Benchmark for CaCu5-type SrPt5

### Density
| source | value | notes |
|---|---|---|
| r²SCAN+rVV10 | 15.95 g/cm³ | calculated |
| DFT-PBE | 15.39 g/cm³ | calculated |
| DFT-PBEsol | 16.04 g/cm³ | calculated |
| DFT-r2SCAN | 15.75 g/cm³ | calculated |
| experiment | 16.14 g/cm³ | Cu5Ca type |

### Lattice constant c
| source | value | notes |
|---|---|---|
| DFT-PBEsol | 4.348 Å | calculated |
| DFT-r2SCAN | 4.359 Å | calculated |
| DFT-PBE | 4.404 Å | calculated |
| experiment | 4.37 Å | quoted from Pearson's handbooks |
| experiment | 4.364 Å | Cu5Ca type, X-ray diffraction |

### Volume
| source | value | notes |
|---|---|---|
| BEEF-vdW | 19.5 Å³/atom | calculated |
| PET-OMAD-S (machine-learned potential) | 18.28 Å³/atom | calculated |
| DFT-r2SCAN | 18.69 Å³/atom | calculated |
| DFT-PBEsol | 18.31 Å³/atom | calculated |
| SCAN | 18.03 Å³/atom | calculated |
| WC | 18.45 Å³/atom | calculated |
| DFT-HSE06 | 18.56 Å³/atom | calculated |
| DFT (LDA) | 18.03 Å³/atom | calculated |
| MACE-MPA-0 (machine-learned potential) | 19.2 Å³/atom | calculated |
| r²SCAN+rVV10+SOC | 18.41 Å³/atom | calculated |
| vdW-DF-cx | 18.47 Å³/atom | calculated |
| HSEsol | 18.09 Å³/atom | calculated |
| rSCAN | 18.74 Å³/atom | calculated |
| DFT-PBE | 19.09 Å³/atom | calculated |
| experiment | 18.35 Å³/atom | diffraction |

### Lattice constant a
| source | value | notes |
|---|---|---|
| DFT-PBEsol | 5.407 Å | calculated |
| DFT-PBE | 5.48 Å | calculated |
| DFT-r2SCAN | 5.445 Å | calculated |
| experiment | 5.397 Å | Cu5Ca type, X-ray diffraction |
| experiment | 5.39 Å | quoted from Pearson's handbooks |